Simulation summary

[DFT (r2SCAN)] rocksalt uranium antimonide: N(E) within ~0.2 eV of EF = 1.072 states/eV per atom, mean Fermi velocity ⟨vF⟩ = 1.460 10⁵ m/s, spin polarization ratio near the Fermi energy = 83.82 %, maximum spin magnetic moment on a single atom = 2.737 Bohr magnetons [measured: ordered moment 2.85 μB (for U)]
[r²SCAN+SOC] Y₃GaSi₃ (#44), neutral gallium-on-silicon antisite (3-fold site), 35-atom supercell, referenced to the pure elements (remark: doubtful: it includes the strain energy of another functional's geometry): E_form = -0.15 eV
[mBEEF] LiLuTe₂ (#166): electron band mass = 0.41 mₑ
[rev-vdW-DF2] BiTeO₄ (#1), iodine substituting for tellurium (3-fold site), 1 in every 8 substituted (remark: doubtful): total spin moment ms of the cell = 0.329 Bohr magnetons, maximum spin magnetic moment on a single atom = 0.063 Bohr magnetons